Computed values

With PET-MAD-S 1.6 (machine-learned potential), we obtain for Bi$_{2}$Pb$_{2}$Te$_{5}$ [Cm, No. 8] a cell volume per atom of 36.9 Å^3/atom.

Calculations on InN$_{12}$Sc$_{2}$Y$_{9}$ [C2/m, No. 12] (+1% uniaxial strain along [001]) with DFT-PBE yield a cell volume per atom of 14.2 Å^3/atom.

With DFT-PBEsol, we obtain for Ba$_{2}$HfO$_{6}$Ru [P4/mmm, No. 123] (+0.8% biaxial strain in the (001) plane) (remark: not the ground state; doubtful) a cell volume per atom of 13.7 Å^3/atom.

With DFT-PBE, we obtain for NaLuZr2O6 [Fm-3m] a cell volume per atom of 13.9 Å^3/atom.

With PET-OMAD-S (machine-learned potential), we obtain for Bi [Im-3m] a cell volume per atom of 29.9 Å^3/atom. As measured, Bi (R-3m) has a volume of 35.38 Å³/atom (diffraction).

Calculations on CoMnNiW [Fmmm, No. 69] (+0.75% biaxial strain in the (001) plane) with DFT (LDA) yield a cell volume per atom of 11.3 Å^3/atom.

With GFN1-xTB (tight binding), we obtain for AlB$_{5}$N$_{6}$ [P-62m, No. 189] (-4.5% uniaxial strain along [1-100]) a cell volume per atom of 10.0 Å^3/atom.

With DFT-PBE, we obtain for Mo$_{7}$N$_{8}$W [P2/m, No. 10] (-0.5% biaxial strain in the (100) plane) a cell volume per atom of 10.0 Å^3/atom.

Calculations on LiNPb [P4$_{2}$/mmc, No. 131] (at 4.5 GPa) with PET-MAD-S 1.6 (machine-learned potential) yield a cell volume per atom of 15.9 Å^3/atom.

With DFT-r2SCAN, we obtain for Cd$_{4}$MgS$_{6}$Zn [P3m1, No. 156] (-2.4% biaxial strain in the (10-10) plane) a cell volume per atom of 23.5 Å^3/atom.

Calculations on BiO$_{6}$Sr$_{2}$Ta [Pmm2, No. 25] (at 2 GPa) with vdW-DF2 yield a cell volume per atom of 17.5 Å^3/atom.

With DFT-PBE, we obtain for CdHgTe2 [P3m1] a cell volume per atom of 36.3 Å^3/atom.

Calculations on Mo$_{3}$RuSi$_{8}$ [Cmmm, No. 65] with PET-OMat-S (machine-learned potential) yield a cell volume per atom of 15.3 Å^3/atom.

With DFT (LDA), we obtain for tetragonal barium peroxide [I4/mmm, No. 139] a cell volume per atom of 15.6 Å^3/atom. As measured, it has a volume of 16.52 Å³/atom (diffraction).

Calculations on potassium tantalate [Cmcm, No. 63] with DFT-r2SCAN yield a cell volume per atom of 20.0 Å^3/atom. In experiments on KTaO3 (Pm-3m), the volume is 12.69 Å³/atom (298 K, diffraction).

With DFT (LDA), we obtain for CoFe$_{3}$ [Cmmm, No. 65] a cell volume per atom of 10.4 Å^3/atom.

With PET-OMat-S (machine-learned potential), we obtain for HfSiC2 [P3m1] a cell volume per atom of 13.3 Å^3/atom.

Calculations on SnGeTe2 [P4/mmm] (+2% biaxial strain in the (100) plane) with PET-OMat-S (machine-learned potential) yield a cell volume per atom of 30.8 Å^3/atom.

Calculations on WReS3Te [No. 156] with PBE+D3(BJ) yield a cell volume per atom of 19.2 Å^3/atom.

Calculations on BiSe$_{4}$Ta [P-6m2, No. 187] (-3% biaxial strain in the (0001) plane) with PBE+D3(BJ) yield a cell volume per atom of 23.1 Å^3/atom.

With PET-OMat-S (machine-learned potential), we obtain for PW$_{2}$ [I4$_{1}$/amd, No. 141] a cell volume per atom of 15.9 Å^3/atom.

Calculations on CdMgO$_{4}$Zn$_{2}$ [Pmm2, No. 25] with DFT-PBE yield a cell volume per atom of 13.5 Å^3/atom.

Calculations on pyrite-type nickel disulfide [Pa-3, No. 205] with AM05 yield a cell volume per atom of 14.1 Å^3/atom. Experimentally, NiS2 (Pa-3) has a volume of 15.32 Å³/atom (295 K, diffraction).

With DFT-PBE, we obtain for Ag$_{3}$Ir$_{2}$LiO$_{6}$ [C2/m, No. 12] (-2% uniaxial strain along [010]) a cell volume per atom of 13.0 Å^3/atom. Experimentally, unstrained Ag3Ir2LiO6 (C2/m) has a volume of 12.60 Å³/atom (298 K, diffraction).